W3SiC4 (P-43m, cubic) was studied in PET-OMat-S (machine-learned potential) (remark: without LO-TO splitting), where its highest Γ-point phonon frequency equals 726 1/cm. the lithium silver hydride LiAgH2 (R-3m, rhombohedral) was studied in GGA-PBEsol, where its average volume per atom equals 10.1 Å³ per atom. Within GGA-PBEsol, rocksalt YbSe (Fm-3m, cubic) (remark: doubtful) is found to have a unit-cell parameter a of 5.795 Å, a ⟨dNN⟩ of 2.897 Å, a d_min(Yb–first shell) of 2.897 Å and a longest center-to-vertex distance in the Yb coordination polyhedron of 2.897 Å. Experiment gives YbSe (Fm-3m) a = 5.66 Å (diffraction). KScHf2O6 (Amm2) was studied in SCAN, where its harmonic average of the effective mass of holes over crystal directions equals 1.762 m0. Within GGA-PBE, IrCo3Si4 (R3) is found to have a unit-cell parameter a of 6.403 Å, a unit cell dimension c of 7.862 Å, a mass density of 8.590 g/cm3 and a ⟨dNN⟩ of 2.345 Å. Within GGA-PBEsol, a free-standing 2D crystal of YCI (+4.5% in-plane uniaxial strain perpendicular to the shortest lattice vector) is found to have a calculated band gap of 0.00 eV. Within PBE0@PBE, GaB3N2As2 (Pmm2, orthorhombic) (at 2 gigapascals) is found to have a calculated Eg (direct) of 2.619 eV. Within mBJ, the tin cadmium oxide SnCdO2 (P4mm, tetragonal) (at the lattice parameters of SnZnO2) is found to have a calculated Eg (direct) of 1.821 eV.